DFT results

compound  space group  case  functional  remark  result  experimental value
Ag2CdGeS2Te2  Fmm2, no. 42  -  PET-MAD-S 1.6 (machine-learned potential)  without LO-TO splitting  highest Γ-point phonon frequency 313 1/cm  -
CaNi2As2  I4/mmm, no. 139  on the lattice of CaRu2As2  DFT (LDA)  -  electronic DOS in a window of about ±0.2 eV centered on the Fermi energy 0.583 states/eV per atom  -
Sc2GeTe  R3m, no. 160  -  PET-OMat-S (machine-learned potential)  -  ΔHf -1.0 eV per atom  -
NaBiF4  I41/amd, no. 141  on the lattice of AgBiF4  HSE12s  -  frequency of the lowest Γ-point optical mode (negative values denote imaginary frequencies) -88.34 1/cm  -
BeAg2GeTe3Se  P1, no. 1  +3% biaxial strain in the (001) plane  DFT-PBEsol  without LO-TO splitting  highest Γ-point phonon frequency 466 1/cm  -
InBN2  P-4m2, no. 115  -1.5% uniaxial strain along [001]  DFT-PBEsol  -  calculated energy band gap 0.9 eV  -
Al4N3P  P3m1  -  MACE-MPA-0 (machine-learned potential)  -  bulk elastic modulus 148 GPa  -
Cs2SrMg2S4  C2/m, no. 12  -1.6% biaxial strain in the (001) plane  DD-PBE0  -  calculated energy band gap 4.7 eV  -
Au2TiF6  P-31m, no. 162  -  DFT-r2SCAN  -  ΔHf -2.2 eV per atom  -
K2YBiS4  P2/m  -  DFT-HSE06  -  calculated energy band gap 2.9 eV  -
KIrS2  P-3m1  -  DFT-PBEsol  without LO-TO splitting  highest Γ-point phonon frequency 344 1/cm  -
TiAs2O6H2  P-3  on the lattice of TiAs2O6F2  evGW0@r2SCAN  -  calculated lowest direct band-gap energy E_dir 5.985 eV  -
LaTiC  Pmmn  -  optB88-vdW  -  ΔHf -0.5 eV per atom  -
AlInS3  Cc, no. 9  -  AM05  -  average volume per atom 27 Å³/atom  -
HfMnRuRh  F-43m, no. 216  -  DFT-HSE06  -  elastic stiffness constant C44 101.4 GPa; maximum local spin moment 4.274 Bohr magnetons; Hill-averaged Poisson ratio 0.285; longitudinal sound speed in the polycrystalline material 5.194 km s⁻¹; shear sound speed (polycrystalline) 2.847 km s⁻¹; elastic Debye temperature θD 378.1 K  -
wurtzite MnO  -  -  HISS  not the ground state; doubtful  calculated energy band gap 1.3 eV  MnO (Fm-3m): band gap = 3.6 eV
Na2PbCdCl6  R3, no. 146  +1% uniaxial strain along [1-100]  DFT-r2SCAN  without LO-TO splitting  highest Γ-point phonon frequency 246 1/cm  -
Rb2Ag2TiSe4  C222, no. 21  -  DFT-PBEsol  -  low-frequency dielectric constant 10  -
GaAl3N4  R3m, no. 160  at 12 GPa  vdW-DF3-opt1  -  average volume per atom 10 Å³/atom  -
Ca2Ga3  Immm, no. 71  on the lattice of Ca2Al3  DFT-r2SCAN  -  mean nearest-neighbour distance 2.887 Å; mean radius of the first coordination shell around the gallium site 2.676 Å  -
LaCoSi  I41md, no. 109  on the lattice of LaPdSi  DFT-HSE06  without LO-TO splitting  highest Γ-point phonon frequency 258 1/cm  -
In2Al2PAs3  R3m  +2.25% shear strain between [1-100] and [11-20]  DFT-r2SCAN  -  calculated energy band gap 1.1 eV  -
HgMn3S2Te2  R3m, no. 160  on the lattice of HgZn3S2Te2  DFT-PBEsol  -  electronic DOS in a window of about ±0.2 eV centered on the Fermi energy 0.567 states/eV per atom; degree of spin polarisation around EF -35.13 %; maximum local spin moment 4.178 Bohr magnetons  -
Cs3RbLi2P2  Pm, no. 6  +3% uniaxial strain along [100]  DFT-r2SCAN  without LO-TO splitting  highest Γ-point phonon frequency 504 1/cm  -
GeSiC  P3m1, no. 156  at 3 GPa  GFN1-xTB (tight binding)  -  electronic DOS in a window of about ±0.2 eV centered on the Fermi energy 0.200 states/eV per atom  -
ScCoAgZn  Imm2  -  HSE12s  -  magnetization M 0.3 Bohr magnetons per atom  -
ScAl3N4  Amm2, no. 38  -  DFT-HSE06  -  maximum zone-centre vibrational frequency of the computational cell 824.5 1/cm  -
LiMgTeI  R3m, no. 160  -  DFT-r2SCAN  -  ΔHf -1.3 eV per atom  -
Ta2W2Nb  I4mm  -  TM  -  electronic DOS in a window of about ±0.2 eV centered on the Fermi energy 0.883 states/eV per atom  -
TiTaCu2  P2/m, no. 10  -  DFT-r2SCAN  doubtful: it includes the strain energy of another functional's geometry  ΔHf 0.2 eV per atom  -
FrAu2CuSe2  C2/m, no. 12  +2% uniaxial strain along [010]  DSH  -  calculated lowest direct band-gap energy E_dir 3.339 eV  -
Pb2SeTe  P4/nmm  -  GFN1-xTB (tight binding)  -  frequency of the lowest Γ-point optical mode (negative values denote imaginary frequencies) -83.66 1/cm  -